DFT results

When a Mg_{Al} center in Nb₄AlC₃ MAX phase (with 25% magnesium) is calculated with PBEsol, the density of states within about 0.4 eV of the Fermi level is 0.310 states/eV per atom.

We ran HSE12s on a neutral Ge_{Ni} center (site 1 of 3) in ordered YNi₂Ge₁.₅Si₀.₅ [P-4m2] (periodic cell with 30 atoms) and found that its density of states within about 0.4 eV of the Fermi level is 0.317 states/eV per atom.

We ran PBEsol on a neutral V_{Zr} center in ZrAsS [C2/m] (periodic cell with 30 atoms) and found that its density of states within about 0.4 eV of the Fermi level is 0.295 states/eV per atom.

We ran r2SCAN on NbW₃Al₂N₆ [R3] and found that its density of states within about 0.4 eV of the Fermi level is 0.379 states/eV per atom.

We ran r2SCAN on a Sn_{S} center in Cu₃AsS₄ [P-43m] (substituted fraction x = 1/16) and found that its density of states within about 0.4 eV of the Fermi level is 0.305 states/eV per atom.

We ran MS-PBEl on an Au_{Mg} center (10-fold site) in BaMg₈Al₄ [I4/mmm] (substituted fraction x = 1/32) and found that its density of states within about 0.4 eV of the Fermi level is 0.375 states/eV per atom.

When CePd₂In [P6₃/mmc] is calculated with SOGGA, the density of states within about 0.4 eV of the Fermi level is 2.544 states/eV per atom, the spin polarisation near the Fermi level is 36.97 % and the largest spin moment on one atom is 0.434 μB. Measurements on CePd2In (P63/mmc) find an ordered moment of 0.11 μB (for Ce, In NMR and NQR in the antiferromagnetic state).

We ran r²SCAN+D3(BJ)-ATM on a neutral Nᵢ center in ordered SrMgSi₀.₅Ge₀.₅ [P4mm] (periodic cell with 24 atoms) and found that its density of states within about 0.4 eV of the Fermi level is 0.243 states/eV per atom.

We ran HSE06 on a neutral V_{Ni} center (site 8 of 8) in Ni₃₁Si₁₂ [P321] (periodic cell with 43 atoms) and found that its density of states within about 0.4 eV of the Fermi level is 0.393 states/eV per atom.

When Co₄InSe₈ [F-43m] is calculated with optB88-vdW, the density of states within about 0.4 eV of the Fermi level is 0.654 states/eV per atom.

When a neutral Ti-on-Nb antisite in HfNb2Ti3C6 [C2/m] (36-atom cell) is calculated with HSE06, the density of states within about 0.4 eV of the Fermi level is 0.194 states/eV per atom.

We ran HSEsol on Sc₈SiAs₃Te₄ [R-3m] and found that its density of states within about 0.4 eV of the Fermi level is 0.327 states/eV per atom.